First-principles data

Crystal & Space group & Case & Method & Remark & Calculated band gap Eg [eV] & experiment \\
\hline
AsSe2Sr4 & Cmcm, #63 & - & r2SCAN+rVV10 & - & 0.41 & - \\
GaNa3Np3S8 & R-3m, #166 & - & HSE06 & - & 0.15 & - \\
SrRu1.5As0.5O6 & P-31m, #162 & random solid solution & HSE06 & - & 2.07 & - \\
BiCs3F7 & Cm, #8 & - & HSE06 & - & 1.38 & - \\
Br6KMgMn & P-31c, #163 & - & HSE06 & - & 0.52 & - \\
Th2Se5 & Pbcn & on the r2SCAN structure & G0W0 from r2SCAN & - & 1.46 & - \\
F2N4NbSr5 & Amm2, #38 & - & HSE06 & - & 0.98 & - \\
CuHfKS3 & Cmcm, #63 & - & GW (G0W0 from r2SCAN) & - & 1.94 & band gap = 1.7 eV (powder, diffuse reflectance) \\
tetragonal NdO4V & - & on the r2SCAN structure & G0W0 from PBE & 4f levels left out & 4.94 & optical gap = 3.72 eV (at room temperature, by reflectance and optical absorption, on a single crystal) \\
CdSn0.1Ge0.9As2 & I-42d & random alloy & HSE06 & - & 0.48 & - \\
stannite Cu2GeHgS4 & - & - & GW (G0W0 from r2SCAN) & - & 0.87 & Cu2GeHgS4 (high-temperature orthorhombic, Pmn21): band gap = 1.6 eV \\
InMo4S8 & F-43m, #216 & - & HSE06 & - & 1.11 & - \\
Ba3LaO4 & Pmn2_1, #31 & - & HSE06 & - & 0.57 & - \\
NaCuTe & P4/nmm & - & GW (G0W0 from r2SCAN) & - & 1.93 & - \\
AgBi3O6 & P2/m, #10 & - & GW (G0W0 from r2SCAN) & - & 1.47 & - \\
MgPaRb2S4 & P2/m, #10 & - & HSE06 & - & 1.69 & - \\
PtSe2 & P-3m1 & on the r2SCAN structure & G0W0 from r2SCAN, plus r2SCAN's shift by spin-orbit coupling & - & 0.81 & PtSe2 (1T, P-3m1): band gap = 0.62 eV (film, bilayer, scanning tunneling spectroscopy) \\
AgInS2 & R-3m & - & GW (G0W0 from r2SCAN) & - & 0.93 & AgInS2 (phase not stated): band gap = 1.9 eV \\
Sr2PbO4-type Cd2O4Sn & - & - & GW (G0W0 from r2SCAN) & - & 2.27 & - \\
La4Ti3O12 & R-3 & - & GW (G0W0 from r2SCAN) & - & 4.68 & band gap = 3.95 eV (powder, diffuse reflectance onset) \\
NaMn5S8 & P1 & - & HSE06 & - & 0.85 & - \\
hexagonal La2O3 & - & - & GW (G0W0 from r2SCAN) & - & 5.58 & band gap = 6.0 eV (approximate) \\
AgIO3 & Pca2_1, #29 & on the r2SCAN+rVV10 structure & G0W0 from r2SCAN & - & 4.40 & band gap = 3.4 eV (approximate value) \\
KNa2HgF6 & R3 & - & HSE06 & - & 0.77 & - \\
Co4Cu3MgO12 & Im-3, #204 & - & HSE06 & - & 1.36 & - \\
BrLaO & P4/nmm, #129 & on the r2SCAN structure & G0W0 from PBE & - & 6.03 & optical gap = 5.35 eV (powder, diffuse reflectance edge) \\
Ba1.125Sr1.875GeO & Pnma & random alloy & HSE06 & - & 0.61 & - \\
Cu2Li2PaTe4 & C2/m, #12 & - & HSE06 & - & 0.37 & - \\
half-Heusler BiDyNi & - & - & GW (G0W0 from r2SCAN) & 4f levels left out & 0.47 & - \\
α-CuN3 & - & on the r2SCAN structure & G0W0 from r2SCAN, plus r2SCAN's shift by spin-orbit coupling & - & 2.78 & band gap = 4.17 eV \\
AcTi4S8 & R-3m & - & HSE06 & - & 0.00 & - \\
Fr2YbAgF6 & Fm-3m & - & r2SCAN & - & 0.76 & - \\